{"formula": "Pb3ZrTi2O9", "sg": "Cmm2", "case": "+3.6% uniaxial strain along [010], other dimensions held", "xc": "DFT-PBE", "calculated min. direct gap [eV]": 2.854}
{"formula": "B-tantalum pentoxide", "sg": "C2/c", "case": "under biaxial strain of +2.4% in the (001) plane", "xc": "HSE06@PBE", "calculated min. direct gap [eV]": 5.026, "measured": "unstrained Ta2O5 (Amm2): band gap 4.0 eV (powder, diffuse reflectance)"}
{"formula": "ZrHfO₄", "sg": "P2₁", "xc": "DFT (r2SCAN)", "calculated min. direct gap [eV]": 4.308}
{"formula": "α-quartz germanium dioxide", "sg": "P3₂21", "case": "ε_biax = +1.5% in the (11-20) plane, all other strains zero", "xc": "DFT-PBE", "calculated min. direct gap [eV]": 3.229, "measured": "unstrained GeO2 (hexagonal, quartz type, P3121): band gap 6.6 eV"}